Calculated properties

β-Ga2O3 (space group C2/m); DFT-PBEsol; computed minimum vertical band gap: 2.257 eV; vs expt.: smallest direct gap = 4.9 eV (β, ARPES)
ordered ZnS0.5Te0.5 (space group P3m1); DFT-PBE; computed minimum vertical band gap: 0.243 eV
ordered W0.5Mo0.5STe (space group P-6m2); DFT (LDA) (remark: doubtful: the gap is so narrow that the bands may be crossed or inverted); computed minimum vertical band gap: 0.377 eV
CaPbZr2O6 (space group P4/mmm); DFT-HSE06; computed minimum vertical band gap: 4.057 eV
chalcopyrite CuAlSe2 (space group I-42d); RPBE; computed minimum vertical band gap: 0.813 eV; vs expt.: band gap = 2.67 eV (direct)
LaGeNO2 (space group I212121); optB88-vdW (remark: doubtful: the gap is so narrow that the bands may be crossed or inverted); computed minimum vertical band gap: 0.153 eV
Mg3ZnO4 (space group Pm-3m), -1.2% uniaxial strain along [111]; HSE06@PBE; computed minimum vertical band gap: 5.169 eV
ZrSnSe4 (space group P-3m1); GW (G0W0@PBE); computed minimum vertical band gap: 1.451 eV
TiMgO3 (space group P4mm), at p = 5 GPa; GW (G0W0@PBE); computed minimum vertical band gap: 5.000 eV; vs expt.: TiMgO3 (geikielite, R-3) at ambient pressure: band gap = 3.7 eV
orthorhombic MgSiN2 (space group Pna21), +1.2% uniaxial strain along [010]; DFT-PBEsol; computed minimum vertical band gap: 4.437 eV; vs expt.: MgSiN2 (Pna21): smallest direct gap = 6.35 eV (film, optical transmittance)
InGa2As3 (space group Imm2); DFT-r2SCAN; computed minimum vertical band gap: 0.496 eV
BAlN2 (space group P3m1); WC; computed minimum vertical band gap: 4.875 eV
β-NaS; GW (G0W0@PBE); computed minimum vertical band gap: 2.923 eV
ordered Ge0.625Si0.375 (space group Cm); HSE06@PBE; computed minimum vertical band gap: 0.815 eV
In3AlGa2N6 (space group P31m), +3% uniaxial strain along [0001]; DFT-PBEsol; computed minimum vertical band gap: 0.338 eV
ordered Sc0.6Al0.2Ga0.2N (space group Imm2), (010) plane strained biaxially by +0.75%; DFT-HSE06; computed minimum vertical band gap: 2.194 eV
HfNBr, 2D sheet, in-plane strain: +3%, biaxial; PBE0@PBE; computed minimum vertical band gap: 3.687 eV
ordered Ge0.25Si0.75C (space group P3m1); HSE06@PBE; computed minimum vertical band gap: 4.367 eV
HfS2 (space group P42/nmc); DFT-r2SCAN; computed minimum vertical band gap: 1.110 eV
Al2InAs2Sb (space group P3m1); HSEsol; computed minimum vertical band gap: 1.018 eV
SiO2 (space group P6222); DFT-PBE; computed minimum vertical band gap: 5.730 eV; vs expt.: SiO2 (P42/mnm): optical gap = 8.75 eV (single crystal, 290 K, optical absorption threshold)
ZrTiO4 (space group Cmmm), +3.6% biaxial strain in the (001) plane; DFT-HSE06; computed minimum vertical band gap: 3.841 eV; vs expt.: unstrained ZrTiO4 (alloy, Pbcn): band gap = 3.65 eV (diffuse reflectance at room temperature)
ordered CuGa0.5Al0.5O2 (space group Pnnm); DFT-PBE; computed minimum vertical band gap: 1.525 eV
orthorhombic ZnGeN2 (space group Pna21), +2.4% biaxial strain in the (010) plane; HSE06@PBE; computed minimum vertical band gap: 2.646 eV; vs expt.: unstrained ZnGeN2 (Pna21): band gap = 3.3 eV (approximate value)